Calculated properties

tetragonal AuAg4 (#87), at 10 GPa
functional: LDA
density of states within about 0.2 eV of the Fermi level: 0.251 states/eV per atom

orthorhombic Rb2CdI3Cl (#71)
functional: SevenNet-l3i5 (machine-learned potential)
formation energy: -1.3 eV/atom

CsRb2TcO4 (I-4)
functional: HSE
density: 4.190 g/cm³
lattice constant a: 6.417 Å
lattice constant c: 8.965 Å

triclinic KGaSnSeS3 (#1)
functional: HSE
lowest optical phonon at the zone centre (negative if imaginary): 58.39 cm⁻¹

hexagonal InGaBP3 (#186), -3% biaxial strain in the (0001) plane
functional: sX-LDA
remark: doubtful: the gap is so narrow that the bands may be crossed or inverted
theoretical band gap: 0.1 eV

trigonal BaRhO6I (#149), +6.75% shear strain between [11-20] and [0001]
functional: GGA-PBEsol
static dielectric constant: 13

monoclinic Sn5Se7 (#12)
functional: r²SCAN
density of states within about 0.4 eV of the Fermi level: 0.230 states/eV per atom
shear modulus (Hill average): 15.13 GPa
Young's modulus (Hill average): 37.99 GPa
Poisson's ratio (Hill average): 0.255
longitudinal speed of sound in a polycrystal: 2.836 km/s
transverse speed of sound in a polycrystal: 1.626 km/s

tetragonal ordered Mg0.75Zn0.25ZrRh (#107)
functional: r²SCAN
theoretical band gap: 0.0 eV

orthorhombic Ca2PtO4 (#55)
functional: MACE-MPA-0 (machine-learned potential)
shear modulus (Hill average): 50.67 GPa
Young's modulus (Hill average): 131.8 GPa
Poisson's ratio (Hill average): 0.301
longitudinal speed of sound in a polycrystal: 5.332 km/s
transverse speed of sound in a polycrystal: 2.846 km/s
elastic Debye temperature: 404.0 K

cubic V2MoCr (#225), -0.75% uniaxial strain along [110]
functional: HSE
theoretical band gap: 0.0 eV

rhombohedral MnHfF6 (#148)
functional: r²SCAN
remark: doubtful: the cell may not be fully relaxed; without LO-TO splitting
highest zone-center phonon frequency: 653 cm-1

hexagonal SrO (strontium oxide) (#194), started as P63/mmc
functional: LDA
remark: without LO-TO splitting
highest zone-center phonon frequency: 337 cm-1
experimental value: SrO (Fm-3m): highest zone-centre phonon 224.2 cm⁻¹ (TO mode)

RuIrGa2 (P4/mmm)
functional: GGA-PBEsol
formation energy: -0.4 eV/atom

Ta2Nb3W (Cmmm)
functional: HSE
theoretical band gap: 0.0 eV

trigonal ordered Mg0.25Zn0.75Se0.75Te0.25 (#156), -0.5% biaxial strain in the (11-20) plane
functional: r²SCAN
remark: without LO-TO splitting
highest zone-center phonon frequency: 308 cm-1

triclinic LaSeO3F (#2), -1.5% uniaxial strain along [001]
functional: r2SCAN+D4
mean electronic relative permittivity: 2.797
long-wavelength refractive index (mean over directions): 1.672